[MN12-SX] Cd4 S1 Se2 Te1 [No. 115]: calculated band gap = 1.3 eV
[DFT-PBEsol] cubic LaH₂, under biaxial strain of +3% in the (110) plane: resistivity at 300 K = 18 μΩ cm [measured: unstrained LaH2 (Fm-3m): resistivity 30 μΩ cm (295 K)]
[DFT-r2SCAN] Ba2 O6 Pb1 Pt2 Sr1 [No. 8], under biaxial strain of -0.8% in the (010) plane: lowest optical phonon at the zone centre (negative if imaginary) = 30.20 cm⁻¹
[SCAN] TaGeSi [C2/m]: density of states within about 0.2 eV of the Fermi level = 0.264 states/eV per atom
[BEEF-vdW] Ir2 Rh1 V1 [No. 123], under biaxial strain of -1% in the (110) plane: lowest optical phonon at the zone centre (negative if imaginary) = 119.2 cm⁻¹
[DFT-PBEsol] Cu1 Rh2 Ru1 Sc8 [No. 139] (remark: without LO-TO splitting): highest zone-center phonon = 249 cm-1
[SevenNet-l3i5 (machine-learned potential)] Al1 Cr3 [No. 225], at the lattice parameters of Co₃Al (remark: without LO-TO splitting): highest zone-center phonon = 377 cm-1
[DFT-r2SCAN] Rh2O3(II)-type Ga₂O₃, under biaxial strain of +2% in the (100) plane: calculated band gap = 3.0 eV [measured: unstrained Ga2O3 (C2/m): band gap 4.9 eV (direct)]
[DFT-r2SCAN] TaVNbRu [P4mm]: formation energy = -0.2 eV/atom
[DFT-HSE06] MgZn3Te4 [P-43m], +1.5% biaxial strain in the (110) plane: calculated band gap = 2.1 eV [measured: unstrained MgZn3Te4 (alloy, F-43m): band gap 2.4 eV (UV-vis-NIR transmittance)]
[DFT-PBEsol] Co7Ag [Fm-3m], on the lattice of Co7Cu: lowest optical phonon at the zone centre (negative if imaginary) = 107.7 cm⁻¹
[SevenNet-0 (machine-learned potential)] Cu3 Li1 [No. 221], under +1.2% shear between [110] and [001]: lowest optical phonon at the zone centre (negative if imaginary) = 168.6 cm⁻¹
[HLE16] CaBi2SnO6 [R3]: mean electronic relative permittivity = 4.583, long-wavelength refractive index (mean over directions) = 2.141, birefringence (extraordinary less ordinary index) = -0.069
[optB86b-vdW] CaPtN [P42/mmc]: density of states within about 0.2 eV of the Fermi level = 0.321 states/eV per atom
[HISS+SOC] Al1 Ga2 N2 Sb1 [No. 8]: density of states within about 0.2 eV of the Fermi level = 0.160 states/eV per atom
[r2SCAN+D4] K2NiF4-type Ca₂SiO₄ [No. 139]: lowest optical phonon at the zone centre (negative if imaginary) = 204.5 cm⁻¹, mean electronic relative permittivity = 3.499, long-wavelength refractive index (mean over directions) = 1.871, birefringence (extraordinary less ordinary index) = 0.006 [measured: Ca2SiO4 (β (larnite), P21/c): refractive index 1.715 (at 589 nm); Ca2SiO4 (β, P21/c): size of the birefringence 0.016]